[r2SCAN] MgHfS₃ in C2/m: calculated band gap = 2.0 eV
[r2SCAN] Pd₆Ge₂Bi in P6̄2c, (112̄2) surface plane (remark: on the PdGe side of (11−22), with the saddle 0.25 eV below the gas): ΔE‡_diss from H₂(g) (r²SCAN) = 0 eV
[HSEsol] In₁₆SbTe₇S₁₆ in Cmm2: calculated band gap = 1.7 eV
[RPBE against the same mixture relaxed again] Ru₅Si in P6̄2m, compare: mixture: RPBE formation energy with respect to the mixture of competing phases = 176 meV atom⁻¹
[r2SCAN+rVV10] PtTe₄ in P2/m: volume per atom = 28 Å³ per atom
[r2SCAN] La₂AlIrO₆ in P2₁/c, (112) surface plane: surface energy σ = 1.5 J/m²
[r2SCAN] disilver trioxide in Fdd2: density ρ = 7.00 g/cm3, energy relative to competing phases = 86 meV atom⁻¹, cohesive energy (E_coh) = 2.90 eV/atom; vs lab value: density = 7.084 g/cm³
[r2SCAN+rVV10] HgBe₃Te₄ in P4̄m2: volume per atom = 25 Å³ per atom
[HSE06] LiNbO3-type ZnTiO3 in R3c: calculated smallest direct band-gap energy Eg,dir = 4.70 eV, density ρ = 5.23 g/cm3, energy relative to competing phases = 53 meV atom⁻¹; vs lab value: ZnTiO3 (R-3): band gap = 3.1 eV, density = 5.16 g/cm³
[PBEsol] VCoB in Pnma: net spin moment = 0.0 μB per atom
[HSE06] X2-type Dy₂SiO₅ (remark: 4f levels left out): calculated smallest direct band-gap energy Eg,dir = 5.89 eV, calculated Eg^SOC = 5.88 eV
[HSE06] pyrite-type SiO2 in Pa-3: calculated smallest direct band-gap energy Eg,dir = 6.46 eV; vs lab value: SiO2 (P42/mnm): optical gap = 8.75 eV (single crystal, 290 K, optical absorption threshold)
[r2SCAN+rVV10] Sr₁₄Sn₃As₁₂ in R3: compression modulus = 43 GPa
[r2SCAN+rVV10] LiY₂AgTe₄ in P4̄, (100) surface plane (remark: perhaps lowered by a distortion): surface energy σ = 0.5 J/m²
[r2SCAN+rVV10] ordered WTe₀.₅Se₁.₅ in R3m: G = 33 GPa, modulus of elasticity in tension = 79 GPa
[r2SCAN] GeSi₂O₆ in P3₂: G = 38 GPa, modulus of elasticity in tension = 87 GPa
[r2SCAN+rVV10] MgAl2Sb4I8 in P-3m1: net spin moment = 0.0 μB per atom
[r2SCAN] Tm₃Rh₄Ge₁₃ in Pm3̄n: volume per atom = 18 Å³ per atom
[r2SCAN+D4] TaWSe4 in P3m1: compression modulus = 45 GPa
[r2SCAN] ordered TlMg₆Zn₆Te₆.₅Se₆.₅ in R3, (101̄1) surface plane: surface energy σ = 0.4 J/m²
[r2SCAN+U] Nb₇V₈SiO₃₂ in P1: compression modulus = 226 GPa
[r2SCAN] KHg₂ in P6/mmm: density ρ = 7.85 g/cm3, energy relative to competing phases = 14 meV atom⁻¹, cohesive energy (E_coh) = 0.88 eV/atom, density of states at the Fermi energy = 0.51 per eV per atom; vs lab value: KHg2 (α, KHg2 type, orthorhombic, Imma): density = 7.95 g/cm³
[r2SCAN] Be₄GeS₆ in I4̄2d, (105) surface plane (remark: may be polar): surface energy σ = 0.7 J/m²
[r2SCAN] YScBe7 in R-3m: net spin moment = 0.0 μB per atom
[r2SCAN] Ti₄Pt₁₅Bi in R3̄m: E_form = -0.8 eV/atom
[r2SCAN] MgRhSn₂ in Pnma: E_form = -0.4 eV/atom
[r2SCAN] Nd₄SmTbTa₂N₈ in C2/m: E_form = -1.5 eV/atom
[r2SCAN, with faces that a learned potential relaxed and DFT didn't] Zr₄Co₂C in Fd3̄m: formation energy of a 5 nm nanoparticle from MLIP-relaxed slabs (no DFT relaxation) = -0.084 eV/atom
[r2SCAN+rVV10] AgCd₂GaSe₂S₂ in Cm, (313̄) surface plane: surface energy σ = 0.4 J/m²
[HSE06] Li₂CaZr₂N₄ in R3̄m: calculated smallest direct band-gap energy Eg,dir = 2.72 eV, calculated Eg^SOC = 1.96 eV
[HSE06] SrZn₂N₂ in P6₃/mmc: net spin moment = 0.0 μB per atom
[r2SCAN] Fe₆CuAlC in F4̄3m, (111) surface plane: surface energy σ = 2.1 J/m²